Computed values

Crystal, Space group, Case, Theory, Remark, Result, experiment
MgGaBSe2STe, P1, -, PBEsol, -, V/N 23.5 Å³/atom, -
Ti2WCo6Ni3, R3m, -, SevenNet-l3i5 (machine-learned potential), -, elastic modulus C44 51.45 GPa; Voigt-Reuss-Hill Poisson ratio ν_VRH 0.356; aggregate compressional wave velocity VP 5.460 km s⁻¹; transverse elastic wave velocity in the polycrystal 2.583 km s⁻¹; ΘD (elastic) 381.6 K, -
Bi8Ni3PdPt4, #164, -, r2SCAN, -, V/N 21.6 Å³/atom, -
In3Al2P3Sb2, Imm2, -, PET-OMat-S (machine-learned potential), -, Hill-averaged shear modulus GH 27.74 GPa; E_VRH 71.07 GPa; Voigt-Reuss-Hill Poisson ratio ν_VRH 0.281; calculated Vickers hardness (empirical relation) 4.189 GPa; aggregate compressional wave velocity VP 4.542 km s⁻¹; transverse elastic wave velocity in the polycrystal 2.507 km s⁻¹, -
Mg2STe4Zn3, #160, -, r2SCAN, -, electron band mass 0.22 mₑ, -
Cu3Au-type GeMn3, -, "+1.6% biaxial strain in (111), no Poisson relaxation", r2SCAN, -, net magnetic moment μ 2.39 Bohr magnetons per atom, "unstrained GeMn3 (D0_22, I4/mmm): saturation moment per atom 0.23 μB (298 K, composition Mn3.4Ge)"
BaIn2SnO6, R-3, on the lattice of SrIn2SnO6, DSH, -, calculated band gap 5.55 eV, -
wolframite-type scandium tantalate, #13, "uniaxial [010] strain of +2.4%, laterally clamped", GW (G0W0@HSE06), -, calculated band gap 6.42 eV, -
CaGe2Ni, #63, -, SOGGA, -, electronic DOS in a window of about ±0.2 eV centered on the Fermi energy 0.432 states/eV per atom, -
C5Si3TiV, #156, -, PBEsol+SOC, -, electronic DOS in a window of about ±0.2 eV centered on the Fermi energy 0.344 states/eV per atom, -
Ba3LaAg4, P4/mmm, -, r2SCAN, -, ρ 6.323 g/cm^3; nearest-neighbor distance averaged over all atoms 3.387 Å; unit-cell parameter a 3.996 Å; cell parameter along the c axis 16.16 Å; average Ag-site bond length (first coordination sphere) 3.398 Å, -
Cr6PbSn, #200, -, MACE-MPA-0 (machine-learned potential), without LO-TO splitting, maximum zone-center phonon frequency (no LO-TO splitting) 207 cm-1, -
FeIr2, #12, 120° spin spiral, LDA, -, net magnetic moment μ 0.00 Bohr magnetons per atom, -
URu2Si2, I4/mmm, -, PBEsol, not the ground state, ρ 10.42 g/cm^3; nearest-neighbor distance averaged over all atoms 2.514 Å; unit-cell parameter a 4.089 Å; cell parameter along the c axis 9.461 Å; average Ru-site bond length (4 nearest neighbors) 2.362 Å, "density 10.1 g/cm³ (body-centred tetragonal), a = 4.13, c = 9.57 Å"
Sc4Sb2Se9, Cm, -, PET-OMAD-S+D3(BJ) (machine-learned potential), -, ΔHf -1.19 eV atom⁻¹, -
As, Pm-3m, -, r2SCAN+D3(BJ), doubtful: two programs disagree under rev-vdW-DF2, V/N 19.7 Å³/atom, As (R-3m): volume 21.53 Å³/atom (diffraction)